Simulation summary

DFT-HSE06 gives tetragonal Al$_3$AsSb$_2$ (P$\bar{4}$m2) a calculated band gap of 1.4 eV.
DFT-HSE06 gives hexagonal Al$_3$CoIr$_2$Ti$_3$ (P$\bar{6}$2m) a calculated band gap of 0.0 eV.
DFT-HSE06 predicts that tetragonal InLi$_2$AsS$_4$ (I$\bar{4}$2m) has a calculated band gap of 1.6 eV.
DFT-r2SCAN gives hexagonal ZnPtLa (P6$_3$/mmc) a calculated band gap of 0.0 eV.
Experiment gives InKSe2 (C2/c) a band gap of 2.71 eV (film, UV/visible spectroscopy). r2SCAN+D3(BJ) predicts that trigonal InKSe$_2$ (P$\bar{3}$m1) has a calculated band gap of 1.8 eV.
WC gives orthorhombic GeSSe (I2$_1$2$_1$2$_1$) a calculated band gap of 1.8 eV.
DFT-PBEsol gives trigonal GaPbTlF$_6$ (P3) (remark: doubtful) a calculated band gap of 4.4 eV.
DFT-HSE06 gives orthorhombic MgCdSTe (Pmm2) a calculated band gap of 1.9 eV.
B3PW91 gives rhombohedral SrClBr (R$\bar{3}$m) (+1% (11$\bar{2}$0) biaxial strain) a calculated band gap of 6.2 eV.
DFT-PBEsol gives trigonal Al$_2$InSc$_3$N$_6$ (P$\bar{3}$m1) (at the lattice parameters of Sc$_3$GaAl$_2$N$_6$) a calculated band gap of 1.0 eV.
DD-RSH-CAM gives hexagonal AlCa$_3$AsO$_3$ (P6$_3$/mmc) a calculated band gap of 2.0 eV.
HISS predicts that orthorhombic SnZnBa (Cmcm) has a calculated band gap of 0.0 eV.